First-principles data

Within PBEsol, GaInMg5 in #123 is found to have a volume of 21.9 Å³ per atom.
Within PBEsol, Ir8Mg in #139 is found to have a volume of 14.2 Å³ per atom.
Bi5CuS8 in C2/m was studied in r2SCAN+rVV10, where its volume equals 24.2 Å³ per atom.
Within r2SCAN+D4, Ge4Se3I2 in P-3m1 is found to have a volume of 26.6 Å³ per atom.
Within r2SCAN, Y2AgKS4 in #166 is found to have a volume of 23.6 Å³ per atom.
CaZrNI3 in P21/c was studied in r2SCAN+rVV10, where its volume equals 31.9 Å³ per atom.
Within PBEsol, La3TlN in Pm-3m is found to have a volume of 25.9 Å³ per atom.
Within r2SCAN+rVV10, Hf3N2S in #194 is found to have a volume of 13.2 Å³ per atom.
IrAs2 (iridium diarsenide) in #225 was studied in r2SCAN, where its volume equals 17.8 Å³ per atom. Measurements on IrAs2 (P21/c) find a volume of 17.34 Å³/atom (diffraction).
BiPd2Th2 in #127 was studied in r2SCAN+rVV10, where its volume equals 24.3 Å³ per atom.
NiBaKGe in #63 was studied in r2SCAN, where its volume equals 38.7 Å³ per atom.
YGa3 in Pm-3m was studied in r2SCAN, where its volume equals 19.1 Å³ per atom.
Within r2SCAN, BeNi2Co2B4 in #71 is found to have a volume of 8.1 Å³ per atom.
Within r2SCAN, FeScSb in #216 is found to have a volume of 20.3 Å³ per atom.
ReLiN2 in #194 was studied in r2SCAN+rVV10, where its volume equals 9.1 Å³ per atom.
Within r2SCAN+rVV10, MgRbPS4 in #82 is found to have a volume of 25.8 Å³ per atom.
NaTeOF5 (sodium teflate) in #1 was studied in r2SCAN, where its volume equals 15.0 Å³ per atom.
Within r2SCAN+U, ULi3O4 in #12 is found to have a volume of 11.1 Å³ per atom.
Li5Ir2PdPt2 in P-6m2 was studied in r2SCAN+rVV10, where its volume equals 13.3 Å³ per atom.
Be7NiRe2V2 in #164 was studied in r2SCAN, where its volume equals 9.9 Å³ per atom.
Within r2SCAN+D4, Hg2IF3 in #8 is found to have a volume of 20.2 Å³ per atom.
Within r2SCAN, CdPd3 in #139 is found to have a volume of 15.9 Å³ per atom.
Tl2CdPd3 in #191 was studied in HSE06, where its volume equals 21.5 Å³ per atom.
Rb2LiSb in P63/mmc was studied in r2SCAN, where its volume equals 38.2 Å³ per atom.
AgBa2TeO6 in #87 was studied in r2SCAN, where its volume equals 14.8 Å³ per atom.
Within r2SCAN+rVV10, PtSrAs2 in #63 is found to have a volume of 23.1 Å³ per atom.
Within r2SCAN+rVV10, β-dipotassium ditelluride is found to have a volume of 40.6 Å³ per atom. As measured, it has a volume of 42.70 Å³/atom (diffraction).
Within r2SCAN, CaLiSb in #62 is found to have a volume of 24.6 Å³ per atom.
NbO4Cl in #5 was studied in r2SCAN+rVV10, where its volume equals 15.1 Å³ per atom.
Sn2Hg5F12 in #2 was studied in r2SCAN+rVV10, where its volume equals 16.6 Å³ per atom.
AlInS2 in #15 was studied in r2SCAN, where its volume equals 24.8 Å³ per atom.
YRe2SiC in Cmcm was studied in r2SCAN, where its volume equals 15.5 Å³ per atom.